| Crystal | Symmetry | Case | Method | Remark | Enthalpy of formation [eV/atom] | experiment |
|---|---|---|---|---|---|---|
| Ag$_2$InGa$_2$Sn$_3$ | C222 | - | AM05 | doubtful: it includes the strain energy of another functional's geometry | 0.06 | - |
| TaNbAgS$_4$ | P3m1 | atomically thin sheet, 1L | LDA | doubtful: it includes the strain energy of another functional's geometry | -1.04 | - |
| InGa$_3$P$_3$As | R3m | - | r2SCAN+D4 | - | -0.42 | - |
| Ba$_4$Ru$_3$O$_{10}$ | Cmce | - | r2SCAN+rVV10 | doubtful: it includes the strain energy of another functional's geometry | -2.22 | - |
| ReOF$_2$ | C2/m | - | rVV10 | - | -1.96 | - |
| gamma-CsPbI3 | Pnma | - | revTPSS | doubtful: it includes the strain energy of another functional's geometry | -1.16 | formation enthalpy -538.9 kJ/mol (solution calorimetry in DMSO) |
| Sr2SnO4 | P42/ncm | - | r2SCAN+D3(BJ)-ATM | - | -2.70 | - |
| Ga$_2$S$_3$ (gallium(III) sulfide) | Cm | - | SevenNet-l3i5+D3(BJ) (machine-learned potential) | - | -0.75 | Ga2S3 (Cc): formation enthalpy -122.8 kcal/mol (298 K) |
| Zn$_5$SSe$_3$Te | R3m | - | HSE06 | - | -0.81 | - |
| thortveitite-type indium disilicate | - | - | rSCAN | doubtful: it includes the strain energy of another functional's geometry | -2.56 | - |
| Y$_3$Rh$_2$Ag | P4/mmm | - | HSE06 | doubtful: it includes the strain energy of another functional's geometry | -0.82 | - |
| SnSi8C | R3m | - | PET-MAD-S 1.6 (machine-learned potential) | - | 0.29 | - |
| PuBi | Fm-3m | - | PBEsol | not the ground state; doubtful | -0.45 | formation enthalpy -117 kJ/mol (298 K) |
| ordered LaSe$_{0.75}$S$_{1.25}$ | P1 | - | PBEsol | - | -1.88 | - |
| FeSbS | P21/c | - | PBEsol | - | -0.51 | - |
| In2Ga2AsSb3 | Amm2 | - | PBEsol | - | -0.10 | - |
| Ga5Sb3Se3 | Pmm2 | - | HSE06 | - | -0.42 | - |
| La3Cu | Pnma | - | r2SCAN+SOC | doubtful: it includes the strain energy of another functional's geometry | -0.07 | - |
| Al$_2$SiTe | I-42d | - | PBEsol | - | -0.09 | - |
| SrIn$_2$O$_4$ (strontium indate) | P2$_1$/m | - | HSE06 | - | -2.01 | - |
| Ta$_2$W$_2$O$_{11}$ | R-3m | - | r2SCAN+D3(BJ) | - | -2.64 | - |
| CuAgAl$_2$S$_3$Te | P1 | - | r2SCAN | - | -0.78 | - |
| Ba$_5$BiSbO$_2$ | Cm | - | r2SCAN | - | -1.91 | - |
| Al$_8$N$_4$P$_2$SbAs | Pm | - | MACE-MPA-0 (machine-learned potential) | - | -0.63 | - |